Calculated properties

compound & space group & theory & volume per atom [A^3/atom] & experiment \\
\hline
Ga4RhLaGe2 & P4/mmm & r2SCAN & 19.1 & - \\
YPt2Al & Fm-3m & r2SCAN & 17.9 & - \\
Mg2SiSe4 & Pnma & r2SCAN & 23.4 & - \\
MgNi4Al8 & I4/mmm & r2SCAN & 13.8 & - \\
MoSmO4Cl & C2/m & r2SCAN & 18.1 & - \\
PdTe5 & P2/m & r2SCAN & 29.6 & - \\
GaZn2AgSe4 & Cm & r2SCAN+rVV10 & 23.5 & - \\
Rh2O3(II)-type Al2O3 & - & r2SCAN & 8.3 & Al2O3 (R-3c): volume 8.47 Å³/atom (diffraction) \\
Ti6N & P-31m & r2SCAN & 15.4 & - \\
MnSrO2Br & Cmcm & r2SCAN+U & 19.6 & - \\
ScAsTe & Pnma & HSE06 & 22.2 & - \\
PaKO3 & Pm-3m & r2SCAN & 16.5 & - \\